First-principles data

Crystal; Space group; System; Method; Remark; Result; experimental value
rhombohedral Fe₃Mn₅; R32, No. 155; -; DFT (r2SCAN); doubtful; volume per atom 13.0 Å3/atom; -
tetragonal AlGa₆La; P4/mmm, No. 123; -; hybrid DFT (HSE06); doubtful: the k-mesh, or the interpolation on it, may be too coarse; density of electronic states g(E) within roughly 0.2 eV on either side of the Fermi level 0.357 states/eV per atom; -
monoclinic BiSbTe₃; P2₁/m, No. 11; -; DFT (PBEsol); -; ΔH_f -0.13 eV atom⁻¹; -
monoclinic AlAs₄BGaIn; Pm, No. 6; at p = 6 GPa; DFT (r2SCAN); -; lowest ω_opt(Γ) (< 0 if imaginary) 52.33 cm⁻¹; -
monoclinic Cs₂Ge₂S₂Se₂Sr; C2/m, No. 12; -; hybrid DFT (HSE06); -; calculated smallest direct gap 1.433 eV; -
monoclinic Ag₃NbS₂SeTe; Cm, No. 8; -2% biaxial strain parallel to (001); hybrid DFT (HSE06); -; calculated E_g 2.05 eV; -
monoclinic AgCuS₄Sr₂; C2/m, No. 12; -; HSE12; -; calculated smallest direct gap 1.442 eV; -
tetragonal CMn₂; I4/mcm, No. 140; -; DFT (r2SCAN); -; volume per atom 9.4 Å3/atom; -
BaO2; Pa-3; -; hybrid DFT (HSE06); -; calculated smallest direct gap 4.413 eV; -
tetragonal AlGaTi; P4/nmm, No. 129; fixed HfGaAl cell; r2SCAN-L; -; density of electronic states g(E) within roughly 0.2 eV on either side of the Fermi level 0.586 states/eV per atom; -
orthorhombic CN₂VW₂; Amm2, No. 38; -; PBEsol+DMFT; -; calculated E_g 0.00 eV; -
B2 AlNi; -; -; DFT (PBEsol); -; "C44 128.6 GPa; Hill-averaged Poisson ratio 0.302; polycrystalline P-wave velocity 6.790 km s⁻¹; speed of sound (shear waves, polycrystal) 3.619 km s⁻¹; Debye temperature derived from elastic moduli 529.9 K"; C44 = 112.1 GPa (single crystal), Poisson's ratio = 0.313 (polycrystal, 295 K)
AgAl4Si; I41/amd; -; DFT (r2SCAN); -; electrical resistivity at 300 K 24.4 μΩ-cm; -
monoclinic P₂Te₅; C2/m, No. 12; fixed As₂Te₅ cell; rVV10; without LO-TO splitting; maximum zone-center phonon frequency (no LO-TO splitting) 261 cm⁻¹; -
Sc4AsP2Te; Cmmm; -; MS0; -; ΔH_f -1.45 eV atom⁻¹; -
tetragonal Ag₂Mg₃Rh; P4/mmm, No. 123; -; DFT (r2SCAN); -; "density of electronic states g(E) within roughly 0.2 eV on either side of the Fermi level 0.283 states/eV per atom; orientationally averaged unscreened plasma frequency 6.255 eV; ħω_p,ab 6.148 eV; unscreened plasma frequency along c 6.464 eV; ρ_0λ averaged over transport directions 12.62 10⁻¹⁶ Ω m²; (ρλ)_ab 12.79 10⁻¹⁶ Ω m²"; -